Computed values

PBE run on tetragonal MoW3O12 in P4mm, -0.8% equibiaxial strain in (001) finished: volume = 14.3 Å³/atom
r2SCAN run on monoclinic Bi2Sn2Ni3 in Cm, at 9 GPa finished: volume = 17.9 Å³/atom
PET-OMat-S (machine-learned potential) run on orthorhombic InZnY in Imma finished: volume = 22.4 Å³/atom
PBE run on hexagonal NbTaN2 in P-6m2 finished: volume = 10.9 Å³/atom
SevenNet-l3i5 (machine-learned potential) run on orthorhombic Ni3CoSi4 in Pmc21 finished: volume = 12.1 Å³/atom
SevenNet-0 (machine-learned potential) run on tetragonal InCuO2 in P4mm finished: volume = 13.8 Å³/atom [lab value: InCuO2 (R-3m): volume 13.60 Å³/atom (diffraction)]
PBEsol run on trigonal AlGa2P2As in P3m1 finished: volume = 21.0 Å³/atom
r2SCAN run on orthorhombic TiSiO4 in Cmmm finished: volume = 9.1 Å³/atom
PET-MAD-S 1.6 (machine-learned potential) run on Cd4HgTe5 in P3m1 finished: volume = 35.3 Å³/atom
PBEsol run on rhombohedral V2Ta3Hf2C7 in R3m, +2.4% equibiaxial strain in (0001) finished: volume = 11.0 Å³/atom
PBE run on orthorhombic Co2PtGe6 in Immm finished: volume = 16.4 Å³/atom
EAM (force field) run on trigonal Al2Co in P-3m1, at 8 GPa finished: volume = 12.3 Å³/atom
SevenNet-0 (machine-learned potential) run on orthorhombic PdCoF4 in Cmmm finished: volume = 13.2 Å³/atom
BLYP run on ε-Cu3Sn in Pmmn, -3% uniaxial strain along [001] finished: volume = 15.6 Å³/atom [lab value: unstrained Cu3Sn (Pmmn): volume 14.05 Å³/atom (diffraction)]
TPSS run on tetragonal Ti2CaPbO6 in I-42m finished: volume = 11.8 Å³/atom
PBE run on Ni3Pd in Cmmm finished: volume = 12.4 Å³/atom
SevenNet-0 (machine-learned potential) run on monoclinic Hf2Ti3C2N3 in Cm, -1.5% equibiaxial strain in (010) finished: volume = 10.6 Å³/atom
PBEsol run on rhombohedral TiW3ZrC5 in R3m, at 6 GPa finished: volume = 10.4 Å³/atom
PET-MAD-S 1.6 (machine-learned potential) run on rhombohedral Pb2Pt3TeS in R3m, +0.75% equibiaxial strain in (0001) finished: volume = 24.0 Å³/atom
LDA run on spinel CdY2S4 in Fd-3m, +0.5% equibiaxial strain in (001) finished: volume = 23.9 Å³/atom
PET-OMat-S (machine-learned potential) run on rhombohedral FePO3 in R3m finished: volume = 13.6 Å³/atom
PBE run on orthorhombic VTa2O6 in Cmmm finished: volume = 11.6 Å³/atom [lab value: VTa2O6 (P42/mnm): volume 11.05 Å³/atom (diffraction)]
MACE-MPA-0 (machine-learned potential) run on orthorhombic W2GeSi3 in Amm2 finished: volume = 13.9 Å³/atom
PBE run on tetragonal Ni2Au in I4/mmm finished: volume = 13.2 Å³/atom